Crystal & Space group & System & experiment & Method & Remark & Result \\
\hline
MnHg$_2$S$_3$ & I$\bar{4}$m2 & point defect Bi$_{\mathrm{Hg}}$, 1/8 substitution & - & AM05 & doubtful: it includes the strain energy of another functional's geometry & energy of substitution 1.18 eV \\
Si$_2$CGe(110) surface & I$\bar{4}$2d & film thickness 3.5 Å & - & HSE03 & - & calculated direct band gap 1.502 eV \\
ordered MoSe$_{0.5}$Te$_{1.5}$ & P3m1 & point defect As$_{\mathrm{Te}}$ (site 1 of 3), biaxial ε$_∥$ = +1.5% on (0001), 8.33% As & - & rev-vdW-DF2 & - & length of lattice vector a 3.528 Å; c-axis length 13.33 Å; average distance from the dopant site to its 3 nearest neighbors 2.540 Å; ΔV/V (per-atom volumes) -2.627 % \\
YInSc$_3$AlN$_6$ & Cm & - & - & DFT-PBE & doubtful: it includes the strain energy of another functional's geometry & ΔH$_{mix}$ relative to Y$_2$Sc$_3$AlN$_6$ (Cm) and In$_2$Sc$_3$AlN$_6$ (Cm) -6.344 meV atom⁻¹ \\
TiSn$_2$S$_3$Se$_3$ & R3 & isolated sheet, 3L & - & r²SCAN+D3(BJ) & doubtful & CBM depth below vacuum 6.18 eV \\
platinum ditelluride (PtTe$_2$) & P$\bar{3}$m1 & (10$\bar{1}$0) surface, film thickness 10.5 Å & - & WC & - & electronic density of states near the Fermi level (within about 0.2 eV) 0.446 states/eV per atom \\
ZrO2 & P42/nmc & (100) surface, 12.7 Å film & ZrO2 (phase not stated): electron affinity 2.07 eV & revTPSS & - & CBM depth below vacuum 2.08 eV \\
beta-gallium(II) sulfide & P6$_3$/mmc & isolated sheet, 2L & - & PBE0@PBE & - & CBM depth below vacuum 3.27 eV \\
Ni$_2$AuSn(001) surface & Cmcm & film thickness 6.4 Å & - & DFT-PBEsol & - & WF 4.78 eV \\
VPt3 & Pm-3m & (111) surface, 4.5 Å film & - & DFT (LDA) & - & WF 5.81 eV \\
orthorhombic tridymite (silica) & C222$_1$ & (110) surface, film thickness 13.2 Å & SiO2 (amorphous): mean surface energy 0.27 J/m² (surface enthalpy) & TPSS & doubtful: it includes the strain energy of another functional's geometry & surface formation energy 1.83 J m⁻² \\
ordered Cs$_{0.75}$Rb$_{0.25}$H & Pm$\bar{3}$m & - & - & DFT-PBEsol & - & ΔE$_f$ -0.20 eV per atom \\
TaVO$_5$ & P2$_1$/m & - & TaVO5 (Pnma): volume 16.19 Å³/atom (diffraction) & DFT-PBEsol & - & volume 12.8 Å³/atom \\
ordered Hg$_{0.4}$Zn$_{0.6}$S$_{0.8}$Se$_{0.2}$ & R3m & - & - & Stillinger-Weber (force field) & - & bulk modulus 81 GPa \\
V$_2$CoNiSiGe & I2$_1$2$_1$2$_1$ & - & - & DFT-PBE & - & ΔE$_f$ -0.37 eV per atom \\
magnesium orthostannate (Mg$_2$SnO$_4$) & Pbam & (010) surface, film thickness 14.7 Å & - & DFT-PBEsol & - & surface formation energy 1.07 J m⁻² \\
BeCdSSe & R3m & (11-20) surface, 5.8 Å film & - & DFT-PBE & doubtful: it includes the strain energy of another functional's geometry & surface formation energy 0.31 J m⁻² \\
Bi2Te3 & R-3m & - & volume 33.95 Å³/atom (diffraction) & PET-OMAD-S+D3(BJ) (machine-learned potential) & - & volume 31.5 Å³/atom \\
GaAlNAs(11$\bar{2}$0) surface & R3m & film thickness 5.4 Å & - & r²SCAN+rVV10 & doubtful: it includes the strain energy of another functional's geometry & surface formation energy 0.74 J m⁻² \\
ordered Sr$_2$AlTa$_{0.5}$Nb$_{0.5}$O$_6$ & I4/mmm & - & - & DFT-PBEsol & - & ΔE$_f$ -3.12 eV per atom \\
AlIn$_3$NSb$_3$ & R3m & point defect Se$_{\mathrm{N}}$, biaxially strained by +1.2% in the ordered crystal's own (0001) plane, 1 out of 4 & - & RPBE & - & calculated gap between the highest occupied and lowest unoccupied levels 0.000 eV \\
Ru$_2$Pt$_2$NiAl$_5$(110) surface & P4mm & film thickness 4.4 Å & - & DFT-PBEsol & - & electronic density of states near the Fermi level (within about 0.2 eV) 0.833 states/eV per atom \\
NaCdSb & Pnma & (010) surface, 4.7 Å film & - & DFT (r2SCAN) & - & CBM depth below vacuum 3.04 eV \\
SrPb$_2$Ti$_3$O$_9$ & P4mm & - & - & hybrid DFT (HSE06) & - & calculated largest energy gap near the Fermi level 3.040 eV; calculated gap between the highest occupied and lowest unoccupied levels 3.040 eV \\
ordered PbS$_{0.8}$Se$_{0.2}$(11$\bar{2}$0) surface & R$\bar{3}$m & film thickness 4.2 Å & - & DFT-PBEsol & - & surface formation energy 0.26 J m⁻² \\
CoNiCu & - & (100)-oriented film, ~12 Å slab cut parallel to {0001} of the hexagonal parent structure, with Rh occupying the outermost Co sites & - & DFT-PBEsol & - & WF 5.50 eV \\
NiIn$_4$ & Ccce & - & - & DFT-PBE & - & length of lattice vector a 6.260 Å; b-axis length 12.17 Å; c-axis length 6.174 Å; mass density 7.315 g cm⁻³; mean distance to the closest neighbouring atom 2.705 Å; smallest interatomic separation 2.705 Å \\
hexagonal gadolinium oxide(0001) surface & P$\bar{3}$m1 & film thickness 5.8 Å & - & DFT-PBEsol & - & VBM depth below vacuum 5.86 eV \\
β-nickel monoaluminide(110) surface & - & film thickness 12.1 Å & work function 4.8 eV (single crystal, (110) face) & DFT (r2SCAN) & - & WF 4.86 eV \\
ordered In$_{0.6}$Ga$_{0.4}$P$_{0.6}$As$_{0.4}$ & Cm & - & - & DFT-PBE & - & length of lattice vector a 13.77 Å; b-axis length 4.146 Å; c-axis length 10.18 Å; mass density 4.774 g cm⁻³; mean distance to the closest neighbouring atom 2.469 Å; conventional-cell β 119.5 degrees \\
magnesium oxide (MgO) & - & point defect V$_{\mathrm{Mg}}^{0}$, 32-atom supercell, Mg-rich conditions & - & DFT (LDA) & doubtful: it includes the strain energy of another functional's geometry & E$_{form}$ 9.06 eV \\
ZrAl3-type Pd$_3$Tl & I4/mmm & point defect V$_{\mathrm{Pd}}^{0}$ (site 1 of 3), 32-atom supercell & - & DFT (r2SCAN) & - & average outward displacement of the defect's nearest neighbors -0.034 Å; maximum host-atom displacement 0.087 Å \\